Computed values

formula, symmetry, case, experimental value, theory, remark, result
LiHNb2O6, R3, at 6 GPa, -, DFT-PBEsol, -, volume per atom 9.3 A^3/atom
YSc2In2N5, Cmcm, -, -, DFT-r2SCAN, -, formation energy from the elements -1.21 eV per atom
ordered HgS0.5Te0.5, R3m, -, -, DFT (LDA), -, C33 87.02 GPa; C44 10.76 GPa; Poisson's ratio (Hill) 0.384; v_L (polycrystal) 2.976 km s⁻¹; transverse sound velocity v_t of the polycrystalline aggregate 1.290 km s⁻¹; Θ_D (elastic) 140.9 K
MnCdO4, Imma, under an applied pressure of 9 GPa, -, PET-OMat-S (machine-learned potential), -, volume per atom 12.8 A^3/atom
Ta (elemental tantalum), Im-3m, under an applied pressure of 20 GPa, Ta (Im-3m) at ambient pressure: volume 18.06 Å³/atom (diffraction), DFT (LDA), -, volume per atom 15.9 A^3/atom
Sb2Te3 (diantimony tritelluride), -, sheet, -, revPBE+D3(BJ), -, lowest zone-center optical phonon frequency (negative if imaginary) 51.30 cm-1
WMoSe3Te, -, "sheet, -1.5% uniaxial strain along a shortest lattice vector", -, DFT-PBEsol, -, theoretical energy band gap 1.34 eV
cryolite-type sodium hexafluoroscandate, -, "(001) biaxial strain, ε_∥ = +2%, ε_⊥ = 0", -, DFT-PBEsol, -, elastic strain energy 2.430 meV/atom; mean in-plane stress σ_∥ (positive = tensile) 2.040 GPa
VTaSi2, Cmmm, on the lattice of HfTaSi2, -, DFT (LDA), -, average v_F 4.543 10⁵ m/s
ordered GaSe0.5S0.5, P-6m2, -, -, PBE+D3(BJ), -, unit-cell parameter a 3.692 Å; unit-cell edge length c 15.71 Å; mass density 4.486 g cm⁻³; average nearest-neighbor distance 2.416 Å
Tl4Ga4SSe7, Pm, +2% biaxial strain parallel to (001), -, PET-OMat-S+D3(BJ) (machine-learned potential), -, volume per atom 27.7 A^3/atom
InBSb2, P-4m2, -, -, DFT-PBEsol, -, D(E) averaged from about 0.2 eV below to about 0.2 eV above E_F 0.128 states/eV per atom; arithmetic mean of the Voigt and Reuss shear moduli 27.97 GPa; Hill-averaged Young's modulus 72.99 GPa; C11 95.80 GPa; C12 37.16 GPa; C13 47.70 GPa
Pr2PdO4, I4/mmm, -, -, CHGNet 0.3.0 (machine-learned potential), -, lowest zone-center optical phonon frequency (negative if imaginary) -219.8 cm-1
Nb7Co6, R-3m, -, -, DFT-PBE, -, volume per atom 14.3 A^3/atom
TiZrO4, Cmmm, on the lattice of HfZrO4, -, DFT (LDA), doubtful, conduction-band effective mass 1.03 m_e
TiTaRuAl, P4mm, -, -, DFT-PBE, without LO-TO splitting, top zone-centre optical mode 280 cm-1
wurtzite zinc monosulfide, -, uniaxial [11-20] strain of -2%, "unstrained ZnS (2H, P63mc): band gap 3.91 eV (2 K, gap at Gamma)", HSE06@PBE, -, theoretical lowest direct band-gap energy E_dir 3.396 eV
GdLaBr6, -, "sheet, on the lattice of GdYBr6", -, DFT-r2SCAN, -, net magnetization 0.88 μ_B/atom
GaSb (gallium(III) antimonide), -, +2% biaxial strain parallel to (001), -, DFT-r2SCAN, -, volume per atom 29.3 A^3/atom
CuPt-ordered Ga0.5Al0.5As, -, uniaxial [0001] strain of -1.5%, -, GFN1-xTB (tight binding), -, volume per atom 22.7 A^3/atom
ordered In0.5Al0.5N, P3m1, -, -, DFT-PBEsol, -, formation energy from the elements -0.62 eV per atom
Li5Cr2Ni5O12, C2, -, -, PBE+U, -, formation energy from the elements -1.77 eV per atom
rhombohedral chromic bromide, -, -1.5% biaxial strain parallel to (0001), unstrained CrBr3 (R-3): saturation moment per atom 0.75 μB, r2SCAN+rVV10, -, net magnetization 0.75 μ_B/atom
ZnGeN2 (zinc germanium dinitride), P-6m2, under an applied pressure of 6 GPa, ZnGeN2 (Pna21) at ambient pressure: volume 11.40 Å³/atom (diffraction), DFT (LDA), -, volume per atom 11.6 A^3/atom
CuAu-ordered GaSb0.5As0.5, -, -, "GaSb0.5As0.5 (alloy, F-43m): band gap 0.81 eV", DFT-HSE06, -, theoretical energy band gap 0.68 eV
ordered Ga0.75Al0.25N, Cm, -, "Ga0.75Al0.25N (alloy, amorphous): optical gap 4.1 eV (film, from transmission cutoff near 300 nm, UV-visible transmission)", DFT-PBE, -, theoretical energy band gap 2.23 eV
BiTeCl (bismuth tellurium chloride), P6_3mc, -, -, PET-MAD-S 1.6+D3(BJ) (machine-learned potential), -, lowest zone-center optical phonon frequency (negative if imaginary) 20.05 cm-1
MnFe4B2P, I4/mcm, -, -, DFT-PBE, -, maximum spin magnetic moment on a single atom 2.170 μB
BiScO3, Pm-3m, -, -, AM05, doubtful: it includes the strain energy of another functional's geometry, relative energy E_rel (reference: P3m1 structure) 96.55 meV/atom
ZrSnS4, P2/m, uniaxial [001] strain of +2%, -, PET-OMAD-S+D3(BJ) (machine-learned potential), -, lowest zone-center optical phonon frequency (negative if imaginary) 56.65 cm-1
LuMgAlC2, P-4m2, -, -, DFT-PBE, -, directionally averaged hole effective mass (harmonic mean) 0.750 m_e
EuCo2As2, I4/mmm, -, "a = 3.91, c = 11.306 Å (single crystal, 295 K, single-crystal XRD)", DFT-PBE, -, mass density 8.231 g cm⁻³; average nearest-neighbor distance 2.505 Å; unit-cell parameter a 4.022 Å; unit-cell edge length c 10.47 Å; mean distance between the cobalt site and the 4 closest atoms 2.335 Å